PBE+D3(BJ) gives ordered WS1.5Te0.5 [Imm2] a cell parameter a of 3.234 Å, a b-axis length of 25.82 Å, a unit cell dimension c of 5.559 Å, a ρ of 8.460 g/cm3 and a ⟨dNN⟩ of 2.458 Å.
PBEsol gives Nb3HfN4 [R-3m] (pressurized to 8 GPa) a dilatation ΔV/V of -2.350 %.
r2SCAN+D3(BJ) gives H4MgZnO4 [C2/m] (remark: without LO-TO splitting) a highest-frequency Γ mode without LO–TO splitting of 3825 cm⁻¹.
r2SCAN+rVV10 gives VWRu2O8 [Cmmm] (constrained to the Hf2WVO8 lattice) a magnetization M of 0.42 μB/atom.
rev-vdW-DF2 gives AuInO [Pma2] a ρ of 8.940 g/cm3, a ⟨dNN⟩ of 2.110 Å, a cell parameter a of 6.790 Å, a b-axis length of 4.217 Å, a unit cell dimension c of 8.506 Å and a mean bond length between the Au site and its 2 nearest neighbours of 2.066 Å.
PBE predicts that ZrAgZnC2 [I-4m2] (-1.6% biaxial strain in the (001) plane) has a cell parameter a of 3.992 Å, a unit cell dimension c of 11.77 Å, a ρ of 5.109 g/cm3, a ⟨dNN⟩ of 2.122 Å, a minimum first-shell distance around C of 2.090 Å and a d_max from C to its first coordination shell of 2.170 Å.
PBE predicts that zinc-blende gallium phosphide has an average high-frequency dielectric constant of 10.70, an orientationally averaged refractive index in the long-wavelength limit of 3.271 and a ne − no of 0.000. Measurements on it find an electronic permittivity of 9.1 (300 K) and a refractive index of 3.3 (300 K).
PET-OMat-S (machine-learned potential) gives Ba3Sr3Ge2S2 [P-4m2] (remark: without LO-TO splitting) a highest-frequency Γ mode without LO–TO splitting of 277 cm⁻¹.
AM05 gives PtCs2C2 [P-3m1] a V/N of 29.1 A^3/atom. As measured, it has a volume of 28.71 Å³/atom (diffraction).
PBEsol predicts that HfTi2BaO6 [R32] (pressurized to 3 GPa) has a cell parameter a of 5.559 Å, a unit cell dimension c of 13.16 Å, a ρ of 7.180 g/cm3, a ⟨dNN⟩ of 2.018 Å, a minimum first-shell distance around Hf of 2.024 Å and a d_max from Hf to its first coordination shell of 2.024 Å.
LDA gives PbGe3 [R3m] an incompressibility of 56 GPa.
HSE06@PBE gives GaZn2AgS4 [Pmn21] a theoretical bandgap of 2.82 eV.
PBEsol predicts that AlVHf3Si3 [Pm] (+1.2% [010] uniaxial strain) has a density of states within about 0.2 eV of the Fermi energy of 0.337 states/eV per atom, an E_strain of 1.234 meV/atom and an applied uniaxial stress (σ > 0 for tension) of 2.095 GPa.
PBE gives V2RuAuO7 [C2] (remark: doubtful) a theoretical bandgap of 0.00 eV.
vdW-DF2 predicts that scandium tantalate [I-4m2] has a V/N of 14.0 A^3/atom.
HSE06 predicts that MoW2Si6 [C222] (+1% isotropic strain within the (001) plane) has a theoretical minimum direct band gap of 0.856 eV.
PBEsol gives Nb2SrBa3O9 [P63/mmc] (-1.5% [1-100] uniaxial strain) (remark: doubtful) a me* of 1.57 mₑ.
PET-OMat-S+D3(BJ) (machine-learned potential) predicts that corundum-type In2O3 [R-3c] (+2% biaxial strain in the (11-20) plane) has an E_strain of 6.992 meV/atom and a mean biaxial stress (tension positive) of 4.179 GPa.
LDA gives cubic zinc selenide a Hill shear modulus of 31.26 GPa, a Young's modulus (Voigt–Reuss–Hill average) of 81.85 GPa, a C11 of 97.43 GPa, a C12 of 58.48 GPa and a C44 of 42.93 GPa. Experiment gives ZnSe (F-43m) a shear modulus of 29.1 GPa, a Young's modulus of 70.3 GPa (polycrystal, CVD), a C11 of 85 GPa (cubic, single crystal, 298 K), a C12 of 48.81 GPa (cubic, single crystal, 298 K, constant E) and a C44 of 44 GPa (cubic, 293 K).
r2SCAN+rVV10 predicts that AlCu2Co [R-3m] (remark: doubtful: it includes the strain energy of another functional's geometry) has a heat of formation of 0.05 eV atom⁻¹.
PET-OMat-S (machine-learned potential) gives AgNiAu2 [F-43m] a V/N of 16.2 A^3/atom.
PET-OMAD-S+D3(BJ) (machine-learned potential) gives InSbSe2Te [R3m] (remark: without LO-TO splitting) a highest-frequency Γ mode without LO–TO splitting of 192 cm⁻¹.
PBE gives GaInSc2O6 [P-3m1] (-1.5% [0001] uniaxial strain) a V/N of 12.5 A^3/atom.
GLLB-SC gives GeSi5C6 [Cm] (constrained to the PbSi5C6 lattice) a theoretical minimum direct band gap of 2.778 eV.